Calculated properties

Compound & Symmetry & Case & Method & Calculated E$_g$ [eV] & measured \\
\hline
SnK$_5$As$_3$ & P2$_1$/c & (001) plane strained biaxially by +0.5% & HSE06@PBE & 1.25 & - \\
ZrMoSe3Te & P3m1 & -1.6% biaxial strain in the (0001) plane & DFT (LDA) & 0.00 & - \\
WMo & Cmmm & -3.6% biaxial strain in the (001) plane & WC & 0.00 & - \\
AgMo & Cmmm & under biaxial strain of +1.6% in the (001) plane, other dimensions fixed & DFT (PBEsol) & 0.00 & - \\
TiZrBa$_2$O$_6$ & Fm$\bar{3}$m & under 5 GPa & GW (G0W0@PBE) & 3.83 & TiZrBa2O6 (alloy, Pm-3m) at ambient pressure: band gap = 3.3 eV (diffuse reflectance) \\
BaCoSO & Cmcm & - & DFT (PBEsol) & 0.00 & band gap = 1.3 eV (single crystal, 295 K, optical conductivity from reflectance) \\
Au$_3$CsSe$_2$ & P$\bar{3}$m1 & - & revPBE & 2.31 & - \\
Mg2SnGeO6 & R3 & +6.75% shear strain between [1-100] and [0001] & DFT (LDA) & 3.34 & - \\